First-principles data

- calcium scandium tantalum oxide Ca2ScTaO6 [Amm2, No. 38]: DFT (PBE) (remark: doubtful) electron effective mass 2.63 electron masses
- indium gallium nitride InGa2N3 [Cm, No. 8], +2% biaxial strain in the (100) plane: GFN1-xTB (tight binding) volume 14.6 Å³ per atom
- scandium lutetium aluminum oxide ScLuAl2O6 [I-42m, No. 121]: DFT (r2SCAN) theoretical smallest direct gap 3.564 eV
- scandium gallium aluminum sulfide Sc2GaAlS6 [R3, No. 146], -2% uniaxial strain along [0001]: PET-OMAD-S+D3(BJ) (machine-learned potential) volume 18.5 Å³ per atom
- YAlO3 (yttrium monoaluminate) [R-3c, No. 167], started as R3c: GW (G₀W₀@PBEsol) theoretical band gap 7.26 eV
- CaTiSiO5 [C2/c]: DFT (PBEsol) volume 11.5 Å³ per atom; vs lab value: volume = 12.44 Å³/atom (diffraction)
- AuZr2 intermetallic [I4/mmm, No. 139]: DFT (LDA) (remark: without LO-TO splitting) highest zone-center phonon 215 cm⁻¹
- L10 FeCo, at 7.5 GPa: DFT (r2SCAN) (remark: doubtful: it includes the strain energy of another functional's geometry) enthalpy relative to the CsCl type structure 0.630 meV/atom
- GeC7 [P-43m, No. 215]: DFT (PBE) hole mass (harmonic mean over directions) 0.348 m_e
- MgNb2O6 [P-421m]: MACE-MPA-0 (machine-learned potential) formation energy -2.78 eV per atom; vs lab value: MgNb2O6 (Pbcn): formation enthalpy = -2576 kJ/mol, or -2.966 eV/atom (powder, DSC heat of reaction of MgO with Nb2O5)
- δ-gallium monoselenide [P63mc, No. 186], +1.5% biaxial strain in the (0001) plane: PBE+D3(BJ) strain normal to the (0001) plane -0.921 %
- sodium lithium sulfide Na3LiS4 [P-3m1, No. 164]: DFT (PBEsol) (remark: doubtful) mean electronic relative permittivity 4.704, long-wavelength refractive index (mean over directions) 2.169
- Ba2BiTaO6 [P4/mmm]: vdW-DF2 (remark: doubtful: it includes the strain energy of another functional's geometry) formation energy -2.78 eV per atom
- MoSeTe, 2D form, +3% uniaxial strain along a shortest lattice vector, other dimensions held: HSE06@PBE (remark: doubtful) electron affinity 3.28 eV
- AlGa3P3As [Cm, No. 8]: DFT (PBE) shortest distance from P to its first shell of neighbours 2.369 Å, longest distance from P to its first shell of neighbours 2.404 Å
- Li2LaAl intermetallic [Fm-3m, No. 225]: RPBE+D3 volume 21.8 Å³ per atom
- HfSSe [P-6m2, No. 187]: vdW-DF-cx theoretical band gap 0.00 eV
- MgZnO2 [P-4m2], +1.8% shear strain between [110] and [001]: rigid-ion Morse (force field) (remark: without LO-TO splitting) highest zone-center phonon 667 cm⁻¹
- strontium titanium tin oxide Sr2TiSnO6 [I4/m, No. 87]: DFT (PBE) lattice constant a 5.650 Å, lattice constant c 8.105 Å, density 5.620 g/cm³, mean distance to the nearest neighbour 2.117 Å, shortest distance from Sn to its first shell of neighbours 2.070 Å, longest distance from Sn to its first shell of neighbours 2.073 Å
- SiSn [P63/mmc]: DFT (PBEsol) density of states within about 0.2 eV of the Fermi level 0.522 states/eV per atom, mean Fermi velocity 10.55 10⁵ m/s, shear modulus (Hill average) 24.74 GPa, Young's modulus (Hill average) 66.40 GPa, energy relative to the Pmm2 structure 171.4 meV/atom, Poisson's ratio (Hill average) 0.342
- Al2Cu2Se3Te [C2, No. 5], +0.8% uniaxial strain along [100]: PET-OMAD-S (machine-learned potential) volume 22.7 Å³ per atom
- MnMgOTe [Pm, No. 6]: DFT (PBE) density 5.397 g/cm³, mean distance to the nearest neighbour 2.301 Å, lattice constant a 6.308 Å, lattice constant b 3.257 Å, lattice constant c 7.200 Å, β of the conventional cell 112.0 °
- Ti4PdPt3Sn4 intermetallic [P-43m, No. 215], +6.75% shear strain between [110] and [001]: PET-MAD-S 1.6 (machine-learned potential) energy relative to the unstrained cell 17.56 meV/atom, shear stress 4.206 GPa
- CoAl2 [P-3m1]: MEAM (force field) (remark: doubtful: it relaxed to a cell whose proportions differ from the given one's by over 8%) volume 13.9 Å³ per atom
- HfZr2N3 [P-6m2], +1% biaxial strain in the (0001) plane, other dimensions held: PET-OMAD-S (machine-learned potential) energy relative to the unstrained cell 4.116 meV/atom, mean in-plane stress, positive in tension 5.546 GPa
- TiNbRu2 intermetallic [Fm-3m, No. 225]: DFT (PBEsol) (remark: doubtful) density of states within about 0.2 eV of the Fermi level 0.876 states/eV per atom
- NiAs-type chromium monoselenide: WC (remark: not the ground state) magnetic moment 1.89 μB per atom
- C (carbon), 2D form, +2.25% uniaxial strain in its plane, at right angles to a shortest lattice vector, other dimensions held: DFT (PBEsol) mean distance to the nearest neighbour 1.430 Å, height between the outermost atoms 0.000 Å, shortest distance from C to its first shell of neighbours 1.430 Å, longest distance from C to its first shell of neighbours 1.447 Å
- L12 titanium trialuminide [Pm-3m, No. 221]: DFT (LDA) (remark: doubtful) mean Fermi velocity 5.086 10⁵ m/s
- niobium rhenium selenide NbReSe4 [P-6m2, No. 187]: vdW-DF-cx density of states within about 0.2 eV of the Fermi level 0.753 states/eV per atom
- Sc5In2N7 [C2/m], C2/m order with 33% unlike pairs: DFT (r2SCAN) energy relative to the C2/m order with 38% unlike pairs 0.092 meV/atom
- ZnGeNAs [P3m1, No. 156]: PBE+D3 volume 16.8 Å³ per atom